DFT results

r²SCAN+D3(BJ) run on 1T'-tantalum ditelluride (space group C2/m, no. 12), +3% biaxial strain in the (100) plane finished: theoretical VBM–CBM gap = 0.00 eV [experiment: unstrained TaTe2 (C2/m): band gap 0 eV (metallic, no gap)]
HSE06 run on double perovskite MgLa₂GeO₆, -2% biaxial strain in the (0001) plane (remark: doubtful) finished: hole eff. mass (directional harmonic avg.) = 1.630 m₀
r²SCAN run on Ir6SnGe (space group P42/mcm) finished: volume = 15.1 Å³ per atom
PET-OMat-S (machine-learned potential) run on MnAgTl₂Te₄ (space group I4̄2m, no. 121) finished: min. optical phonon freq. at Γ (imag. as negative) = 26.04 1/cm
PBEsol+DMFT run on CsTiSe₂ (space group C2/c, no. 15) finished: theoretical VBM–CBM gap = 0.00 eV
HSE06 run on MgCd₂HgS₄ (space group I4̄2m, no. 121), -0.8% uniaxial strain along [100] finished: c-axis lattice parameter = 11.76 angstrom, crystallographic density Dx = 4.830 g/cm^3, average nearest-neighbor distance = 2.488 angstrom, minimum distance from Mg to its nearest neighbors = 2.449 angstrom, longest Mg–neighbour distance in the first coordination sphere = 2.449 angstrom, strain averaged over the two transverse directions = 0.333 %
r²SCAN run on CsLiHgF₆ (space group P3̄1c, no. 163) finished: volume = 18.6 Å³ per atom
PBEsol run on Ta₃Fe₅ (space group Cmmm, no. 65) finished: crystallographic density Dx = 13.24 g/cm^3, average nearest-neighbor distance = 2.500 angstrom, a = 6.264 angstrom, b lattice parameter = 8.037 angstrom, c-axis lattice parameter = 4.096 angstrom, ⟨dNN⟩ (Fe site, 12-fold coordination) = 2.663 angstrom
r²SCAN run on LiBiO₂ (space group P6₃/mmc, no. 194) finished: hole eff. mass (directional harmonic avg.) = 1.553 m₀, optical transition energy (median) = 5.711 eV
optB86b-vdW run on C₂₂H₁₄N₂ (space group P2₁/c, no. 14), at 1 GPa finished: theoretical minimum direct band gap = 2.120 eV
rVV10 run on SnReS₄ (space group C2/m, no. 12) finished: magnetization M = 0.17 Bohr magnetons per atom
r²SCAN run on Nb3Mo2VC2N4 (space group Cm) finished: volume = 10.4 Å³ per atom